Rb3NaRuBr6 (space group R-3c); r2SCAN+rVV10; crystal density: 4.19 g/cm³; energy above the lowest-energy combination of other phases: 48 meV per atom; cohesive energy (E_coh): 3.22 eV per atom
Fe1 La2 Na1 O6 (space group P2₁/c, No. 14); r2SCAN+U; ΔHf: -2.66 eV per atom
Nb3 Sb2 Ta3 (space group P4mm, No. 99); r2SCAN; shear modulus μ: 37 GPa; E: 93 GPa
Al2 As5 Cu1 Sn2 (space group C2, No. 5), neutral vacancy on the tin sublattice (VSn), Sn-rich; r2SCAN; defect formation energy: 2.92 eV
HgGaIO6 (space group P-31c); r2SCAN+rVV10; average volume per atom: 12.4 Å³/atom
Mo1 S4 W1 (space group Pc, No. 7); HSE06; computed direct band gap: 2.03 eV; computed Eg (with SOC): 1.41 eV [lab value: Mo1 S4 W1 (alloy, P63/mmc): smallest direct gap = 1.85 eV (photoluminescence), band gap = 1.4 eV (photoluminescence at ambient conditions)]
NaLiCaI4 (space group Pnma); HSE06; computed bandgap: 4.99 eV
In1 Ta1 (space group P4/nmm, No. 129), no spin; r2SCAN; crystal density: 12.01 g/cm³; cohesive energy (E_coh): 4.95 eV per atom; N(EF): 0.687 per eV per atom
B2 Pt5 Sr2(101) surface (space group P4/mmm, No. 123); LDA; E_vac − EF: 3.45 eV
O6 Rb3 Sc1 Te1 (space group R3̄c, No. 167); r2SCAN; Wulff-averaged surface energy: 0.49 J/m²; relative area of the most exposed facet family in the Wulff construction: 67 %; flatness of the Wulff construction: 1; elongation of the Wulff polyhedron: 2.61; particle sphericity from the Wulff construction: 0.84; formation energy ΔEf for a 5 nm crystallite: -1.998 eV per atom
K1 Na1 O9 Si4 (space group P1̄, No. 2); r2SCAN; ΔHf: -2.83 eV per atom
C1 Mg3 Te1 (space group Pm3̄m, No. 221); HSE06 with spin-orbit coupling; computed bandgap: 1.26 eV
Ag1 Be5 Cu9 Si5 Te20 (space group I4̄, No. 82); HSE06; computed bandgap: 1.34 eV
Al5 In2 N4 (space group R3m, No. 160); r2SCAN; average volume per atom: 14.1 Å³/atom
Cs1 Dy1 S2(0001) surface (space group P6₃/mmc, No. 194), another cut; r2SCAN+rVV10 (remark: may be polar); E_surf: 1.41 J/m²
Ba5 Ge2 Te2 (space group Cmce, No. 64); HSE06; computed bandgap: 0.81 eV
chalcopyrite InGaSb₂(102) surface; r2SCAN+rVV10; E_surf: 0.61 J/m²
KLiAgAsSe2S2 (space group C2); r2SCAN with spin-orbit coupling; CBM spin splitting (r2SCAN): 0.000 meV; r²SCAN linear spin-splitting constant α_CBM: 0.10 eV Å; relative weight of the Rashba component in the r2SCAN conduction-band-edge spin texture: 55 %; fraction of the CBM spin texture along a single axis (r2SCAN): 99 %; overall proportion of CBM spin polarization along one axis from r2SCAN: 99 %; valley splitting Δv of the valence band edge at the r²SCAN level: 0.000 meV
Mo2 O11 Ta2 (space group R3̄m, No. 166); G₀W₀@r2SCAN; minimum direct gap from r²SCAN-based G₀W₀: 4.58 eV; minimum direct gap minus fundamental gap from G0W0 on top of r2SCAN: 0.01 eV
Nb3N (space group Pnma), (011) surface; r2SCAN; E_surf: 2.74 J/m²
NiW4S8 (space group P-3m1); r2SCAN; computed bandgap: 0.30 eV
Cu2HgSnTe4 (space group Pna21); r2SCAN+rVV10; ΔHf: -0.13 eV per atom
Ga1 Rh2 Ti1 (space group P4/mmm, No. 123); PBEsol; bulk modulus: 215 GPa
Mg10 Ni5 O21 Sc4 (space group C2/m, No. 12); r2SCAN+U; crystal density: 4.36 g/cm³; energy above the lowest-energy combination of other phases: 48 meV per atom